First-principles data

| crystal | symmetry | case | theory | remark | result | experiment |
|---|---|---|---|---|---|---|
| P-Ti3AlC | - | Bi substituting for Al, 1 in 8 | LDA | - | density of states within about 0.4 eV of the Fermi level 0.780 states/eV per atom | - |
| tetragonal SrCuPtGe$_{2}$ (strontium copper platinum germanide) | #119 | (100) face, 12.9 Å slab | HISS | - | work function 3.74 eV | - |
| MgCd3Se3Te | P3m1 | (11-20) surface, 6.5 Å film | HSE06 | - | ionization energy 6.16 eV | - |
| trigonal TaWSe$_{3}$Te | #156 | neutral Te$_{W}$ defect (next to 6 Se), 36-atom simulation cell | rVV10 | doubtful: the cells may differ in a second way, such as a distortion that only some of them made, so their differences needn't come from the stated change | density of states within about 0.4 eV of the Fermi level 0.471 states/eV per atom | - |
| cubic intermetallic Pd$_{3}$Cu | #221 | - | MEAM (force field) | - | volume 13.8 Å³ per atom | - |
| tetragonal BaRh$_{2}$B$_{2}$ (barium rhodium boride) | #139 | neutral B$_{i}$ defect, pure-element reservoirs, 25-atom supercell | HSE06 | doubtful: it includes the strain energy of another functional's geometry | formation energy 1.34 eV | - |
| Fe2Pt3 | Fdd2 | (010) surface, 6.5 Å film | PBEsol | - | surface energy 2.51 J/m² | - |
| tetragonal Ta$_{4}$AlS$_{8}$ (tantalum aluminum sulfide) | #119 | neutral V$_{S}$ defect (3-fold site), 26-atom simulation cell | PBEsol | - | density of states within about 0.4 eV of the Fermi level 0.390 states/eV per atom | - |
| LaPdSi | P63/mmc | - | HSE06 | - | density of states within about 0.4 eV of the Fermi level 0.562 states/eV per atom | - |
| tetragonal intermetallic NiGa$_{5}$ | #140 | - | vdW-DF3-opt2 | doubtful | density of states within about 0.4 eV of the Fermi level 0.266 states/eV per atom | - |
| tetragonal LaLuCu$_{2}$O$_{2}$Se$_{2}$ | #99 | As$_{Se}$ defect (site 2 of 2), 1-in-8 replacement | optB88-vdW | doubtful: it includes the strain energy of another functional's geometry | substitution energy 1.20 eV | - |
| tetragonal Th$_{2}$NSbO | #119 | - | r²SCAN | - | hole mass (harmonic mean over directions) 0.313 m_e | - |
| trigonal NbW$_{3}$Se$_{4}$Te$_{4}$ | #156 | neutral V$_{Te}$ defect (site 3 of 4), 36-atom simulation cell | BEEF-vdW | - | density of states within about 0.4 eV of the Fermi level 0.203 states/eV per atom | - |
| BeCd2HgTe4 | Pmm2 | neutral Hg-on-Te antisite (next to 2 Cd and 2 Hg), 32-atom cell, from the pure elements | SCAN+rVV10 | doubtful: it includes the strain energy of another functional's geometry | formation energy 1.61 eV | - |
| PdCuAl2 | Fm-3m | - | rMS-RPBEl | - | density of states within about 0.4 eV of the Fermi level 0.199 states/eV per atom | - |
| hexagonal WC | #187 | In$_{W}$ defect, 1-in-18 replacement | r²SCAN+D3(BJ) | - | substitution energy 5.77 eV | - |
| monoclinic intermetallic Ta$_{3}$W$_{2}$Mo | #10 | (100) face, 8.4 Å slab | vdW-DF3-opt2 | - | density of states within about 0.2 eV of the Fermi level 0.941 states/eV per atom | - |
| rhombohedral GeBi$_{2}$Te$_{4}$ | #166 | P$_{Bi}$ defect, 1-in-8 replacement | PBEsol | doubtful: it includes the strain energy of another functional's geometry | substitution energy 1.21 eV | - |
| trigonal VTaC$_{2}$ (vanadium tantalum carbide) | #143 | neutral C$_{i}$ defect, pure-element reservoirs, 36-atom supercell | rMS-RPBEl | doubtful: it includes the strain energy of another functional's geometry | formation energy -0.12 eV | - |
| NiAl3 | Pnma | Cd substituting for Al (3-fold site), 1 in 24 | PET-MAD-S 1.6 (machine-learned potential) | - | substitution energy 0.95 eV | - |
| Cu4Sn3Bi | Pmm2 | - | SG4 | - | volume 18.9 Å³ per atom | - |
| orthorhombic Al$_{2}$Se$_{3}$ (aluminum selenide) | #44 | (110) face, 18.1 Å slab | TASK | - | ionization energy 6.66 eV | - |
| monoclinic TaW$_{3}$SSe$_{7}$ | #8 | neutral W$_{Se}$ defect (site 1 of 7), 24-atom simulation cell | rVV10 | - | density of states within about 0.4 eV of the Fermi level 0.437 states/eV per atom | - |
| hexagonal Pd$_{6}$Sn$_{2}$Si (palladium tin silicide) | #189 | (10$\bar{1}$0) face, 18.0 Å slab | PBEsol | - | work function 4.65 eV | - |
| monoclinic Sn$_{2}$S$_{3}$Se | #8 | 2D sheet, 2-layer stack | r²SCAN+D3(BJ) | - | cleavage energy 0.30 J/m² | - |
| orthorhombic intermetallic AgCuIn$_{4}$ | #66 | Pd$_{Cu}$ defect, 1-in-6 replacement | r²SCAN | - | lattice constant a 5.500 Å; lattice constant b 9.591 Å; lattice constant c 9.567 Å; mean distance from the doped site to its 10 nearest neighbours 2.862 Å; change in volume per atom 0.343 % | - |
| MnCu4In | P63mc | - | HSE12 | - | density of states within about 0.4 eV of the Fermi level 0.211 states/eV per atom; spin polarisation near the Fermi level 12.72 %; largest spin moment on one atom 4.564 μB | ordered moment 4.5 μB (for Mn, at 22 K, by neutron diffraction) |
| Zn$_{2}$SiO$_{4}$ phase II | - | - | WC | - | computed band gap 2.83 eV | Zn2SiO4 (willemite, R-3): band gap 5.4 eV |
| BaEuFe2O5 | P4/mmm | neutral O vacancy (site 2 of 2), 36-atom cell | PBEsol | not the ground state | density of states within about 0.4 eV of the Fermi level 1.115 states/eV per atom; spin polarisation near the Fermi level 39.59 %; net spin moment of the cell 52.92 μB; largest spin moment on one atom 6.307 μB | - |
| monoclinic intermetallic PtCo$_{3}$Ni | #8 | - | r²SCAN | - | magnetic moment 1.32 μB per atom | - |
| cubic Rb$_{2}$KCoH$_{6}$ (rubidium potassium cobalt hydride) | #225 | (110) face, 11.7 Å slab | LDA | doubtful: it includes the strain energy of another functional's geometry | surface energy 0.50 J/m² | - |
| Ca3BSbO3 | P63/mmc | - | M06-SX | - | computed widest gap near the Fermi level 2.871 eV; computed gap between filled and empty levels 2.871 eV | - |